DFT results

Task: estimate the DFT-LDA result for ordered MoS<sub>0.5</sub>Se<sub>1.5</sub> [P3m1] (+1.5% (0001) biaxial strain, out-of-plane dimension fixed).
Answer: energy relative to the unstrained cell 6.298 meV/atom and mean in-plane stress, positive in tension 3.641 GPa

Task: estimate the r²SCAN result for Pb<sub>7</sub>Sn [P3m1].
Answer: volume 41.1 Å³/atom

Q: What does DFT-LDA give for SrPd<sub>2</sub>As<sub>2</sub> [I4/mmm]?
A: The density of states within about 0.2 eV of the Fermi level is 0.384 states/eV per atom.

Task: estimate the GGA-PBE result for MgGeSn<sub>2</sub>N<sub>4</sub> [C2] (shear strain of +4.5% between the [001] and [010] directions).
Answer: computed band gap 0.85 eV

Q: What does GGA-PBEsol give for LiLaGeP<sub>2</sub> [Pmmm]?
A: The lowest optical phonon at the zone centre (negative if imaginary) is 91.62 cm⁻¹.

Task: estimate the GLLB-SC result for HfSnS2Se2 [C2].
Answer: hole mass (harmonic mean over directions) 0.914 m_e

Task: estimate the r²SCAN result for SrAl<sub>2</sub>Si<sub>2</sub> [P-3m1] (ε_[0001] = +2%, uniaxial) (remark: without LO-TO splitting).
Answer: highest zone-center phonon 375 cm-1

Task: estimate the r²SCAN result for Ag<sub>2</sub>HCl [R-3m].
Answer: volume 15.4 Å³/atom

Task: estimate the MACE-MPA-0 (machine-learned potential) result for In3Ga2AlAs6 [Cm].
Answer: formation energy -0.30 eV/atom

Task: estimate the GGA-PBE result for BaSrHfSnO<sub>6</sub> [Pmmm] (ε_[010] = -1.6%, uniaxial).
Answer: volume 14.3 Å³/atom

Q: What does r2SCAN+D3(BJ) give for HfZrTi<sub>2</sub>Se<sub>8</sub> [P3m1] (under biaxial strain of +1% in the (0001) plane)?
A: The strain normal to the (0001) plane is -0.522 %.

Q: What does DFT-LDA give for CrHfN<sub>2</sub> [P4/mmm] (remark: doubtful: it includes the strain energy of another functional's geometry)?
A: The formation energy is -1.33 eV/atom.

Task: estimate the SevenNet-0 (machine-learned potential) result for ScGaTa<sub>2</sub>O<sub>8</sub> [Imm2].
Answer: shear modulus (Hill average) 85.94 GPa and Young's modulus (Hill average) 224.1 GPa

Task: estimate the GGA-PBEsol result for Ga<sub>4</sub>Al<sub>4</sub>Sb<sub>3</sub>As<sub>5</sub> [Pm].
Answer: mean distance from the Sb site to its 4 nearest neighbours 2.611 Å

Q: What does PET-MAD-S 1.6 (machine-learned potential) give for NbW<sub>2</sub>MoSi<sub>8</sub> [P2/m]?
A: The bulk modulus is 186 GPa.

Task: estimate the GGA-PBE result for TlAlO<sub>2</sub> [Fd-3m].
Answer: computed smallest direct gap 2.419 eV

Q: What does GGA-PBE give for Si<sub>2</sub>As<sub>2</sub>O [Cmc2<sub>1</sub>] (in the unit cell of Si<sub>2</sub>P<sub>2</sub>O)?
A: The hole mass (harmonic mean over directions) is 0.432 m_e.

Q: What does SCAN give for Li<sub>8</sub>VO<sub>6</sub> [R-3] (under biaxial strain of +1% in the (0001) plane) (remark: doubtful)?
A: The density of states within about 0.4 eV of the Fermi level is 0.189 states/eV per atom and the spin polarisation near the Fermi level is 100 %.

Task: estimate the DFT-LDA result for FeNiBP [Pm] (under an applied pressure of 8 GPa).
Answer: density of states within about 0.2 eV of the Fermi level 0.544 states/eV per atom

Task: estimate the GGA-PBEsol result for orthorhombic nickel monogermanide (ε_[100] = +0.8%, uniaxial).
Answer: volume 13.1 Å³/atom
In experiments on unstrained NiGe (Pnma), the volume is 13.40 Å³/atom (diffraction).

Q: What does rVV10 give for AuCu2Co [F-43m]?
A: The volume is 13.8 Å³/atom.

Task: estimate the GGA-PBEsol result for α-titanium (under biaxial strain of +0.8% in the (0001) plane).
Answer: lattice constant a 2.920 Å, lattice constant c 4.546 Å, density 4.736 g/cm³, mean distance to the nearest neighbour 2.830 Å, shortest distance from Ti to its first shell of neighbours 2.830 Å and longest distance from Ti to its first shell of neighbours 2.920 Å
Experimentally, unstrained Ti (P63/mmc) has a = 2.95, c = 4.686 Å and a density of 4.5 g/cm³ (298 K).

Task: estimate the GGA-PBEsol result for ordered Hg<sub>0.5</sub>Cd<sub>0.5</sub>Te [F-43m].
Answer: computed band gap 0.00 eV

Task: estimate the HSE06@PBE result for β-carborundum (ε_[110] = +3%, uniaxial).
Answer: computed band gap 1.99 eV
Experimentally, unstrained SiC (3C, F-43m) has a band gap of 2.23 eV (300 K).

Q: What does SevenNet-0+D3(BJ) (machine-learned potential) give for K<sub>2</sub>BaMgP<sub>2</sub>O<sub>8</sub> [P-3m1]?
A: The volume is 13.3 Å³/atom.

Q: What does MACE-MPA-0 (machine-learned potential) give for TiIrO<sub>4</sub> [Pmmm]?
A: The lowest optical phonon at the zone centre (negative if imaginary) is -206.9 cm⁻¹.

Task: estimate the LAK result for Be<sub>2</sub>Ir<sub>4</sub>GaAl [R-3m] (under biaxial strain of +1.6% in the (0001) plane).
Answer: density of states within about 0.2 eV of the Fermi level 0.222 states/eV per atom

Q: What does GGA-PBE give for Al<sub>3</sub>B<sub>5</sub>C [Amm2] (under biaxial strain of +1.5% in the (001) plane)?
A: The volume is 8.9 Å³/atom.

Task: estimate the GGA-PBE result for In<sub>2</sub>AlPSb<sub>2</sub> [I-4m2] (remark: doubtful: it includes the strain energy of another functional's geometry).
Answer: formation energy -0.15 eV/atom

Q: What does r²SCAN give for tetragonal TlInSe2 [I4/mcm]?
A: The formation energy is -0.68 eV/atom.

Task: estimate the GGA-PBEsol result for ordered InP<sub>0.5</sub>As<sub>0.5</sub> [P-4m2] (under biaxial strain of -0.8% in the (110) plane) (remark: without LO-TO splitting).
Answer: highest zone-center phonon 303 cm-1

Q: What does r²SCAN give for Pb<sub>2</sub>ZrTiO<sub>6</sub> (lead zirconate titanate 50/50) [Amm2]?
A: The computed band gap is 2.66 eV.